Computed values

* chromium diboride in R-3m: DFT (r2SCAN) atomic volume 8 Å3/atom; vs experiment: CrB2 (P6/mmm): volume = 7.82 Å³/atom (diffraction)
* Lu2Sn2O7 in Fd-3m, temperature: 300, grain: 20, mass of: Lu, mass: 138.9: Boltzmann equation in r2SCAN, with Lu's mass set to 138.9 κ_l,avg (300 K, BTE, r2SCAN, mass of one element modified) 2.27 W/(m K), maximum directional κ_L at room temperature from the r2SCAN phonon Boltzmann transport equation with one element's mass modified 2.27 W/(m K), minimum over directions of the lattice thermal conductivity κ_l at room temperature from r2SCAN Boltzmann transport with mass substitution on one element 2.27 W/(m K), κ_lat anisotropy ratio (max/min) at room temperature from the r2SCAN phonon BTE with mass substitution on a single element 1.00, isotopically pure average lattice thermal conductivity at room temperature (r2SCAN, BTE, one element's mass changed) 2.28 W/(m K), average frequency-normalised phonon broadening at room temperature from Boltzmann transport in r2SCAN with a modified mass for one element 5.48 %
* MgBeGeSiN4 in Pc: DFT (r2SCAN) bulk modulus K 193 GPa
* Co2Pt3O8 in P4332: DFT (r2SCAN) atomic volume 12 Å3/atom